Calculated properties

Compound	Symmetry	System	Method	Result	measured
E-phase TiNiSi	-	ε_biax = -1.5% in the (010) plane	PBEsol	a-axis lattice constant 6.001 angstrom; length of lattice vector b 3.677 angstrom; lattice parameter c 6.848 angstrom; theoretical density 5.918 g/cm³; ⟨d_NN⟩ 2.371 angstrom; shortest bond length from Si to its first coordination sphere 2.281 angstrom	TiNiSi (Pnma): a = 6.139 Å (powder, Guinier X-ray diffraction, on the paper's own axes)
monoclinic Ti2Nb3N5	C2/m	under uniaxial strain of -1% in the [100] direction	r2SCAN	a-axis lattice constant 10.19 angstrom; length of lattice vector b 3.056 angstrom; lattice parameter c 7.560 angstrom; theoretical density 7.216 g/cm³; ⟨d_NN⟩ 2.135 angstrom; shortest bond length from Nb to its first coordination sphere 2.169 angstrom	-
NbP	I41md	+0.5% biaxial strain in the (001) plane	PBEsol	a-axis lattice constant 3.337 angstrom; lattice parameter c 11.24 angstrom; theoretical density 6.571 g/cm³; ⟨d_NN⟩ 2.522 angstrom; shortest bond length from Nb to its first coordination sphere 2.522 angstrom; largest Nb–ligand distance in the first coordination shell 2.532 angstrom	unstrained NbP (tetragonal, I41md): density = 6.5 g/cm³ (298 K); unstrained NbP (β, NbAs type, I41md): a = 3.334, c = 11.378 Å
T2-MgAl2C2	-	-	PBE	a-axis lattice constant 3.394 angstrom; lattice parameter c 5.828 angstrom; theoretical density 2.921 g/cm³; ⟨d_NN⟩ 2.114 angstrom	a = 3.377 Å
RhCu2Al6	C2/m	-	r2SCAN	a-axis lattice constant 8.086 angstrom; length of lattice vector b 5.928 angstrom; lattice parameter c 6.560 angstrom; theoretical density 4.455 g/cm³; ⟨d_NN⟩ 2.491 angstrom; lattice angle β of the conventional cell 111.7 deg	-
tetragonal HfZr2TiO8	I-42m	-	PBEsol	a-axis lattice constant 5.016 angstrom; lattice parameter c 10.37 angstrom; theoretical density 6.838 g/cm³; ⟨d_NN⟩ 1.977 angstrom	-
BaFe4Sb12	Im-3	-	PBE	a-axis lattice constant 9.240 angstrom	a = 9.18 Å (powder, 3 K, diffraction)
orthorhombic Pb3ZrTi2O9	Cmmm	under an applied pressure of 8 GPa	r2SCAN	a-axis lattice constant 5.595 angstrom; length of lattice vector b 16.76 angstrom; lattice parameter c 3.980 angstrom; theoretical density 8.476 g/cm³; ⟨d_NN⟩ 2.073 angstrom; shortest bond length from O to its first coordination sphere 1.889 angstrom	-
Mo3ReS8	Pmm2	-1% biaxial strain in the (010) plane	PBE+D3(BJ)	a-axis lattice constant 3.102 angstrom; length of lattice vector b 12.12 angstrom; lattice parameter c 5.397 angstrom; theoretical density 5.979 g/cm³; ⟨d_NN⟩ 2.388 angstrom; shortest bond length from S to its first coordination sphere 2.368 angstrom	-
rhombohedral Hf6ZrC7	R-3m	-	PBE	a-axis lattice constant 3.293 angstrom; lattice parameter c 56.45 angstrom; theoretical density 11.71 g/cm³; ⟨d_NN⟩ 2.326 angstrom	-
trigonal MoSeTe	P3m1	ε_biax = +1.5% in the (0001) plane	rev-vdW-DF2	a-axis lattice constant 3.475 angstrom; lattice parameter c 26.95 angstrom; theoretical density 7.132 g/cm³; ⟨d_NN⟩ 2.637 angstrom; shortest bond length from Te to its first coordination sphere 2.725 angstrom; largest Te–ligand distance in the first coordination shell 2.737 angstrom	-
Co2NiAl	C2/m	-	PBEsol	a-axis lattice constant 8.360 angstrom; length of lattice vector b 2.595 angstrom; lattice parameter c 4.164 angstrom; theoretical density 7.701 g/cm³; ⟨d_NN⟩ 2.434 angstrom; lattice angle β of the conventional cell 103.6 deg	-
orthorhombic W3N8	Cmmm	ε_biax = +1% in the (100) plane	PBE	a-axis lattice constant 6.624 angstrom; length of lattice vector b 10.51 angstrom; lattice parameter c 3.942 angstrom; theoretical density 8.028 g/cm³; ⟨d_NN⟩ 1.979 angstrom; shortest bond length from W to its first coordination sphere 1.971 angstrom	-
trigonal Ge2VSbS5	P3m1	-	rVV10	a-axis lattice constant 3.812 angstrom; lattice parameter c 15.19 angstrom; theoretical density 4.154 g/cm³; ⟨d_NN⟩ 2.615 angstrom	-
rhombohedral LiBiCl6	R-3	under uniaxial strain of -1% in the [0001] direction	PBEsol	a-axis lattice constant 6.296 angstrom; lattice parameter c 16.98 angstrom; theoretical density 3.663 g/cm³; ⟨d_NN⟩ 2.514 angstrom; shortest bond length from Bi to its first coordination sphere 2.508 angstrom; largest Bi–ligand distance in the first coordination shell 2.508 angstrom	-
hexagonal boron nitride (BN)	P-6m2	ε_biax = -1.6% in the (0001) plane	rev-vdW-DF2	a-axis lattice constant 2.470 angstrom; theoretical density 2.410 g/cm³; ⟨d_NN⟩ 1.426 angstrom; shortest bond length from B to its first coordination sphere 1.426 angstrom; largest B–ligand distance in the first coordination shell 1.426 angstrom; lattice strain Δd/d_0 of the (0001) planes -0.088 %	unstrained BN (phase not stated): density = 2.25 g/cm³ (ceramic, 0 to 5% porosity); unstrained BN (α, hexagonal, P-6m2): a = 2.504, c = 6.661 Å